First-principles data

| crystal | symmetry | method | V/N [Å3/atom] | measured |
|---|---|---|---|---|
| tetragonal Hf2Ti2Nb7Co | P4/mmm | DFT-r2SCAN | 17.8 | - |
| monoclinic Pb3AuSbS5 | Cm | rev-vdW-DF2 | 25.7 | - |
| triclinic Ni5Al6O14 | P-1 | DFT-r2SCAN | 9.2 | - |
| monoclinic LuTiTaO6 | P21/c | DFT-HSE06 | 11.5 | - |
| orthorhombic AuIn3Te5 | C222 | r2SCAN+rVV10 | 34.2 | - |
| orthorhombic IrZn2 | Cmcm | r2SCAN+rVV10 | 13.5 | - |
| rhombohedral MnNi4Ga3 | R-3m | DFT-r2SCAN | 12.0 | - |
| tetragonal V2MoH | I-4m2 | DFT-r2SCAN | 11.2 | - |
| rhombohedral Au3InO6 | R-3m | DFT-r2SCAN | 15.9 | - |
| hexagonal sodium fluoride | P63/mmc | r2SCANh | 12.1 | NaF (Fm-3m): volume 12.44 Å³/atom (303 K, diffraction) |
| hexagonal Zr7TaN8 | P63/mmc | DFT-r2SCAN | 11.9 | - |
| B1 yttrium monosulfide | - | DFT-r2SCAN | 21.1 | volume 20.65 Å³/atom (diffraction) |
| Be2SiS4 | Pmn21 | DFT-r2SCAN | 17.3 | - |
| rhombohedral Th3PaC4 | R-3m | DFT-r2SCAN | 18.6 | - |
| monoclinic NaMg2Bi2 | C2/m | r2SCAN+rVV10 | 29.2 | - |
| cubic LiSiB | F-43m | DFT-r2SCAN | 10.4 | - |
| monoclinic TiGeWO6 | Cc | r2SCANh | 12.4 | - |
| monoclinic AlSb7O19 | C2 | DFT-r2SCAN | 11.3 | - |
| trigonal LiGaSi7P2 | P3m1 | DFT-HSE06 | 19.9 | - |
| Os3GaAlGe3 | P-4 | DFT-r2SCAN | 15.0 | - |
| orthorhombic GdNi2O5 | Pbam | r2SCAN+U | 10.6 | - |
| trigonal ZnGa4Se5 | P3m1 | HSE06+D3 | 23.3 | - |
| orthorhombic Ba2GeSb2P2 | I212121 | r2SCANh | 31.8 | - |
| tetragonal Y2ZnAs4 | P-4m2 | DFT-PBEsol | 20.7 | - |